DFT results

- 1T-TiSe2 in P-3m1, no. 164: r2SCAN+D3 elastic stiffness c33 41.6 GPa, elastic stiffness c44 14.6 GPa, elastic stiffness c66 46.9 GPa [experiment: C33 = 39 GPa, C44 = 14.3 GPa, C66 = 39 GPa (trigonal, single crystal, inelastic neutron scattering)]
- C14 GdRu2: LDA cell length a 5.167 angstrom, unit cell dimension c 8.781 angstrom [experiment: a = 5.271, c = 8.904 Å (MgZn2 type)]
- o-Fe7C3 in Pnma, no. 62: revPBE elastic stiffness c33 396 GPa, elastic stiffness c44 104 GPa, elastic stiffness c66 51.6 GPa
- TlSe-type TlS: HSE06+D3 computed VBM–CBM gap 1.05 eV [experiment: band gap = 0.9 eV]
- B19 TiPt in Pmma: rVV10 V/N 16.0 Å^3/atom [experiment: TiPt (Pm-3m): volume = 16.26 Å³/atom (diffraction)]
- NaVSi2O6 in C2/c: r2SCAN modulus of elasticity in shear (isotropic) 74.9 GPa, isotropic Young's modulus 187 GPa, effective isotropic Poisson ratio 0.251, elastic stiffness c11 229 GPa, elastic stiffness c12 93.3 GPa, elastic stiffness c13 55.3 GPa
- monoclinic WO2 in P21/c: rev-vdW-DF2 magnetic moment 0.00 μB/atom
- KV4O10 in Cmcm, no. 63: HSE06+D3 enthalpy of formation -2.35 eV atom⁻¹
- Pb5S2I6 in C2/m: HSE06+D3 cell length a 14.090 angstrom, b-axis length 4.393 angstrom, unit cell dimension c 14.404 angstrom, crystallographic angle β 97.79 deg [experiment: a = 14.338, b = 4.437, c = 14.552 Å (single crystal, single-crystal X-ray diffraction, on the paper's own axes)]
- BiCu3O2(SeO3)2Cl francisite: r2SCAN+D4 spin magnetic moment of Cu 0.68 μ_B
- PbO in P4/nmm, no. 129: B3LYP (remark: it relaxed far from the starting structure) computed VBM–CBM gap 3.10 eV [experiment: band gap = 1.9 eV (tetragonal, indirect)]
- LaIr3 in R-3m: r2SCAN+D4 V/N 18.4 Å^3/atom
- zinc-blende CdS in F-43m: LDA modulus of elasticity in shear (isotropic) 18.6 GPa, isotropic Young's modulus 51.1 GPa, effective isotropic Poisson ratio 0.374, elastic stiffness c11 81.5 GPa, elastic stiffness c12 61.0 GPa, elastic stiffness c13 61.0 GPa [experiment: CdS (P63mc): shear modulus = 15 GPa, Young's modulus = 45 GPa; CdS (hexagonal, P63mc): Poisson's ratio = 0.38 (293 K, polycrystal average from single-crystal data)]
- Be2C in Fm-3m, no. 225: BLYP cell length a 4.345 angstrom [experiment: a = 4.34 Å (CaF2 type)]
- Cs2Hg3S4 in Ibam, no. 72: MS2 V/N 29.9 Å^3/atom [experiment: volume = 29.19 Å³/atom (293 K, diffraction)]
- chalcopyrite ZnSnP2 in I-42d, no. 122: vdW-DF3-opt2 cell length a 5.661 angstrom, unit cell dimension c 11.362 angstrom [experiment: a = 5.65, c = 11.3 Å (chalcopyrite, 298 K)]